Simulation summary

| Compound | Symmetry | System | Functional | Result | lab value |
|---|---|---|---|---|---|
| demicheleite-(Cl) (BiSCl) | - | Mg replacing Bi, 1 out of 8 | PBE+D3(BJ) | a 8.364 angstrom; cell length b 3.987 angstrom; cell length c 8.966 angstrom; average distance from the dopant site to its 5 nearest neighbors 2.585 angstrom; volume change per atom -1.546 % | - |
| ordered Ge<sub>1.5</sub>Si<sub>1.5</sub>N<sub>4</sub> | P-6, No. 174 | - | DFT (PBE) | a 7.891 angstrom; cell length c 3.017 angstrom | - |
| NbN | - | thin film exposing the (10-10) face, roughly 10 angstroms thick | DFT (PBEsol) | a 2.958 angstrom; cell length b 5.511 angstrom; mean nearest-neighbor separation 2.151 angstrom; thickness d from the bottommost to the topmost atom 9.001 angstrom | - |
| AlPdHf | F-43m, No. 216 | Ag replacing Pd, with 25% silver | DFT (PBEsol) | a 6.159 angstrom; average distance from the dopant site to its 8 nearest neighbors 2.690 angstrom; volume change per atom 1.012 % | - |
| pyrite-type RuS<sub>2</sub> | Pa-3, No. 205 | - | DFT (r2SCAN) | a 5.632 angstrom; D<sub>calc</sub> 6.142 g cm⁻³; mean nearest-neighbor separation 2.245 angstrom; shortest interatomic distance d<sub>min</sub> 2.187 angstrom | a = 5.59 Å (pyrite), density 6.14 g/cm³ (C2 type) |
| Na3Cl2I | P-3m1 | - | DFT (PBE) | a 4.227 angstrom; cell length c 10.35 angstrom; D<sub>calc</sub> 2.767 g cm⁻³; mean nearest-neighbor separation 2.950 angstrom; shortest interatomic distance d<sub>min</sub> 2.906 angstrom | - |
| NiPtCo | P3m1, No. 156 | - | DFT (PBE) | a 2.655 angstrom; cell length c 6.315 angstrom | - |
| ZrBaO<sub>3</sub> | I4/mcm, No. 140 | N replacing O (site 2 of 2), with 8.33% nitrogen | DFT (PBEsol) | a 5.933 angstrom; cell length c 8.398 angstrom; average distance from the dopant site to its 2 nearest neighbors 2.143 angstrom; volume change per atom 0.984 % | - |
| rutile MgF<sub>2</sub> | - | O replacing F, 25% O-doped, under -2.4% (001) epitaxial strain | DFT (PBEsol) | a 4.514 angstrom; cell length c 3.152 angstrom; average distance from the dopant site to its 3 nearest neighbors 2.008 angstrom; volume change per atom 1.473 % | - |
| Hf4S7Se | P3m1 | As substituting for S (site 2 of 3), 1 in 21 | PBE+D3(BJ) | a 7.241 angstrom; cell length c 5.775 angstrom; average distance from the dopant site to its 3 nearest neighbors 2.642 angstrom; volume change per atom -0.800 % | - |
| Zr<sub>2</sub>Hf<sub>2</sub>CN<sub>3</sub> | R3m, No. 160 | Bi replacing Zr (next to 3 C and 3 N), 1 out of 8 | DFT (PBEsol) | a 3.243 angstrom; cell length c 31.79 angstrom; average distance from the dopant site to its 6 nearest neighbors 2.432 angstrom; volume change per atom 2.127 % | - |
| MgCuAl2 | Cmcm | - | DFT (PBE) | a 4.032 angstrom; cell length b 9.303 angstrom; cell length c 7.111 angstrom; D<sub>calc</sub> 3.532 g cm⁻³; mean nearest-neighbor separation 2.547 angstrom; shortest interatomic distance d<sub>min</sub> 2.513 angstrom | a = 4.012, b = 9.265, c = 7.124 Å (diffraction, on the paper's own axes) |
| HfSeTe | - | sheet | DFT (PBEsol) | a 3.794 angstrom; thickness d from the bottommost to the topmost atom 3.345 angstrom | - |
| SnCdP<sub>2</sub> | R3m, No. 160 | - | DFT (PBE) | a 4.229 angstrom; cell length c 20.55 angstrom; D<sub>calc</sub> 4.589 g cm⁻³; mean nearest-neighbor separation 2.533 angstrom; shortest interatomic distance d<sub>min</sub> 2.477 angstrom | SnCdP2 (chalcopyrite, I-42d): density 4.85 g/cm³ (298 K, X-ray) |
| MoCaBa<sub>2</sub>O<sub>6</sub> | I4/m, No. 87 | La replacing Ba, 1 out of 6 | DFT (r2SCAN) | a 5.902 angstrom; cell length c 8.395 angstrom; average distance from the dopant site to its 12 nearest neighbors 2.910 angstrom; volume change per atom -0.927 % | - |
| ZnCsBP<sub>2</sub>O<sub>8</sub> | P-1, No. 2 | As replacing P (site 2 of 2), 1 out of 4 | DFT-LDA | a 7.511 angstrom; cell length b 7.662 angstrom; cell length c 7.910 angstrom; average distance from the dopant site to its 4 nearest neighbors 1.701 angstrom; volume change per atom 1.917 % | - |
| Zr<sub>2</sub>BC | R-3m, No. 166 | - | DFT (PBE) | a 3.358 angstrom; cell length c 16.94 angstrom | - |
| GeC | - | two-dimensional crystal | DFT (PBE) | a 3.255 angstrom; thickness d from the bottommost to the topmost atom 0.000 angstrom | - |
| LiPt7 | Fm-3m | - | DFT (PBEsol) | a 7.747 angstrom | a = 7.725 Å (diffraction) |
| Na2BrF | P4/mmm | S substituting for Br, 1 in 8 | DFT (PBE) | a 3.920 angstrom; cell length c 5.480 angstrom; average distance from the dopant site to its 6 nearest neighbors 2.733 angstrom; volume change per atom -0.928 % | - |
| LaCu2Si2 | I4/mmm | - | DFT (PBE) | a 4.164 angstrom; cell length c 9.934 angstrom | a = 4.152, c = 9.932 Å (ThCr2Si2 type, powder, 300 K, X-ray diffraction) |
| HfPtSe4 | P-3m1 | - | rev-vdW-DF2 | a 3.736 angstrom; cell length c 11.51 angstrom | - |
| hexacelsian (Al<sub>2</sub>BaSi<sub>2</sub>O<sub>8</sub>) | P-3, No. 147 | Sn replacing Si, 1 out of 6 | DFT (PBEsol) | a 5.355 angstrom; cell length c 7.910 angstrom; average distance from the dopant site to its 4 nearest neighbors 1.930 angstrom; volume change per atom 2.870 % | - |
| TaHf2NbSi4 | Pmmm | - | DFT (r2SCAN) | a 3.696 angstrom; cell length b 4.689 angstrom; cell length c 7.591 angstrom; D<sub>calc</sub> 9.380 g cm⁻³; mean nearest-neighbor separation 2.632 angstrom; average bond length from Ta to its 4 closest atoms 2.612 angstrom | - |
| ordered In<sub>0.375</sub>Ga<sub>0.25</sub>Al<sub>0.375</sub>P | Cm, No. 8 | - | DFT (PBEsol) | a 25.99 angstrom; cell length b 3.967 angstrom; cell length c 6.879 angstrom; D<sub>calc</sub> 3.821 g cm⁻³; mean nearest-neighbor separation 2.389 angstrom; β (conventional cell) 95.02 deg | - |
| ordered W<sub>0.5</sub>Mo<sub>0.5</sub>Te<sub>2</sub> | C2/m, No. 12 | - | rev-vdW-DF2 | a 28.82 angstrom; cell length b 3.536 angstrom; cell length c 6.124 angstrom; D<sub>calc</sub> 8.607 g cm⁻³; mean nearest-neighbor separation 2.733 angstrom; β (conventional cell) 102.3 deg | - |
| CuNiMn<sub>2</sub>Sb<sub>2</sub> | P-4m2, No. 115 | - | DFT (PBEsol) | a 4.173 angstrom; cell length c 5.921 angstrom; D<sub>calc</sub> 7.658 g cm⁻³; mean nearest-neighbor separation 2.543 angstrom; average bond length from Ni to its 8 closest atoms 2.535 angstrom | - |
| SnTaSe<sub>4</sub> | - | two-dimensional crystal | DFT (PBEsol) | a 3.604 angstrom; cell length b 6.733 angstrom; mean nearest-neighbor separation 2.608 angstrom; thickness d from the bottommost to the topmost atom 3.123 angstrom; average bond length from Se to its 3 closest atoms 2.667 angstrom | - |
| Hg<sub>2</sub>CdTe<sub>3</sub> | C2, No. 5 | Cl replacing Te (2-fold site), with 16.7% chlorine | DFT (PBE) | a 7.849 angstrom; cell length b 4.923 angstrom; cell length c 10.45 angstrom; average distance from the dopant site to its 2 nearest neighbors 2.695 angstrom; volume change per atom -1.735 % | - |
| ordered In<sub>0.5</sub>Ga<sub>0.5</sub>Sb | Cm, No. 8 | - | DFT (r2SCAN) | a 6.569 angstrom; cell length b 5.559 angstrom; cell length c 11.20 angstrom | - |
| Ga2Al2PAs3 | P-4m2 | under +0.5% of biaxial strain in the (001) plane (on the ordered crystal's own axes) | DFT (PBEsol) | a 3.994 angstrom; cell length c 11.14 angstrom | - |
| W3MoO12 | P4mm | V substituting for W (site 3 of 3), 1 in 6 | DFT (PBEsol) | a 5.275 angstrom; cell length c 7.958 angstrom; average distance from the dopant site to its 5 nearest neighbors 1.835 angstrom; volume change per atom -0.476 % | - |